| crystal | space group | case | measured | method | remark | result |
|---|---|---|---|---|---|---|
| MgZnSSe | P3m1, No. 156 | - | - | DFT-PBEsol | - | density 3.708 g/cc; mean NN distance 2.419 Å; cell parameter a 3.973 Å; cell parameter along the c axis 6.576 Å; average distance from the Zn site to its 4 nearest neighbors 2.405 Å |
| Hf2VN3 | Immm | spins ferromagnetic | - | DFT-PBEsol | - | calculated VBM–CBM gap 0.0 eV |
| AgAl3 | R-3m, No. 166 | - | - | DFT-PBE | doubtful | density of states within about 0.2 eV of the Fermi energy 0.364 states/eV per atom |
| Mg2CdZnO4 | P4/mmm, No. 123 | +3% biaxial strain in the (001) plane | - | SevenNet-l3i5 (machine-learned potential) | without LO-TO splitting | highest Γ-point phonon frequency 585 cm-1 |
| LaVF6 | Cmme, No. 67 | - | - | PBE+U | - | mean atomic volume 13 Å3/atom |
| hexagonal NiS | - | - | NiS (R3m): highest zone-centre phonon 370 cm⁻¹ (Raman) | CHGNet 0.3.0 (machine-learned potential) | without LO-TO splitting | highest Γ-point phonon frequency 127 cm-1 |
| nickeline (NiAs) | - | - | - | DFT (LDA) | without LO-TO splitting | highest Γ-point phonon frequency 314 cm-1 |
| Pd3Ag3Sn2 | Pmm2, No. 25 | - | - | DFT-PBEsol | - | calculated VBM–CBM gap 0.0 eV |
| Sb2Te3 | - | sheet, +1.6% uniaxial strain along a shortest lattice vector, other dimensions held | - | DFT-PBEsol | - | E_strained − E_unstrained 1.282 meV per atom; uniaxial stress (tension positive) 0.978 N/m |
| 2H-WSe2 | - | -3% uniaxial strain along [0001] | - | PBE+D3(BJ) | - | mean lateral strain ε_lat 0.221 % |
| L10 TiAl | - | - | - | DFT-PBE | - | in-plane ρ0 × λ (⊥ c) 8.383 10⁻¹⁶ Ω m²; (ρλ)_c 10.47 10⁻¹⁶ Ω m² |
| AlCu | P63/mmc | on the lattice of SnCu | - | DFT-PBEsol | without LO-TO splitting | highest Γ-point phonon frequency 230 cm-1 |
| half-Heusler LiZnP | - | - | - | DFT-PBE | - | lowest zone-center optical phonon frequency (negative if imaginary) 225.0 cm-1 |
| YH2F | P4/mmm, No. 123 | at 1.5 GPa | - | HSE06@PBE | - | calculated Eg (direct) 3.739 eV |
| rocksalt CoH | - | - | - | DFT-PBE | - | bulk modulus B 210 GPa |
| Mn2AlSb | P2_1, No. 4 | +0.8% biaxial strain in the (100) plane | - | DFT-PBE | - | net spin moment 1.1 Bohr magnetons per atom |
| Na4In2SbAs | P4/mmm, No. 123 | - | - | DFT-PBEsol | - | density 4.469 g/cc; mean NN distance 3.148 Å; cell parameter a 4.452 Å; cell parameter along the c axis 9.716 Å; average distance from the Na site to its 13 nearest neighbors 3.340 Å |
| WRe3Se2Te6 | P3m1, No. 156 | - | - | DFT (LDA) | - | net spin moment 0.0 Bohr magnetons per atom |
| KAgN2O4 | Cm, No. 8 | - | - | PBE+D3(BJ) | - | mean atomic volume 16 Å3/atom |
| In3GaSe3S | - | sheet, +1.2% biaxial strain in its plane | - | HSE06@PBE | - | calculated VBM–CBM gap 2.0 eV |
| TiO2 | P3221 | +1.5% biaxial strain in the (0001) plane, other dimensions held | unstrained TiO2 (anatase, I41/amd): hole mass 0.8 m_e | GFN1-xTB (tight binding) | doubtful | directionally averaged hole effective mass (harmonic mean) 2.695 mₑ |
| RbO3Cl | R3m, No. 160 | - | - | DFT-HSE06 | - | calculated Eg (direct) 6.994 eV |
| Na3N | P63/mmc | - | Na3N (Pm-3m): volume 26.37 Å³/atom (293 K, diffraction) | CHGNet 0.3.0 (machine-learned potential) | - | mean atomic volume 17 Å3/atom |
| PtNiSi | F-43m, No. 216 | - | - | DFT-r2SCAN | - | mean atomic volume 14 Å3/atom |
| Sn3CdSe4 | C2/m | - | - | rev-vdW-DF2 | - | mean atomic volume 27 Å3/atom |
| WZrS3Se | P3m1 | - | - | DFT-PBEsol | - | density of states within about 0.2 eV of the Fermi energy 0.286 states/eV per atom |
| LaScN2 | P4/mmm | on the lattice of LaLuN2 | - | DFT (LDA) | doubtful: differences from other cells or methods may come from unequal k-meshes, smearings or other settings; without LO-TO splitting | highest Γ-point phonon frequency 455 cm-1 |
| rhombohedral NaNbO3 | R3c, No. 161 | - | NaNbO3 (Pbcm): bulk modulus 157.5 GPa (298 K) | DFT-r2SCAN | - | bulk modulus B 119 GPa |
| 4H-SiC | P63mc | -2.4% biaxial strain in the (0001) plane | unstrained SiC (4H, P63mc): band gap 3.2 eV (indirect) | GW (G₀W₀@PBEsol) | - | calculated VBM–CBM gap 2.9 eV |
| GaAlAsSb | P3m1 | -0.8% uniaxial strain along [0001] | - | DFT (LDA) | - | mean atomic volume 25 Å3/atom |
| CoNi2O3 | P-3m1 | - | - | CHGNet 0.3.0 (machine-learned potential) | - | mean atomic volume 10 Å3/atom |
| In2SeS | R3m, No. 160 | +2.25% shear strain between [1-100] and [0001] | - | SevenNet-l3i5+D3(BJ) (machine-learned potential) | - | lowest zone-center optical phonon frequency (negative if imaginary) 33.76 cm-1 |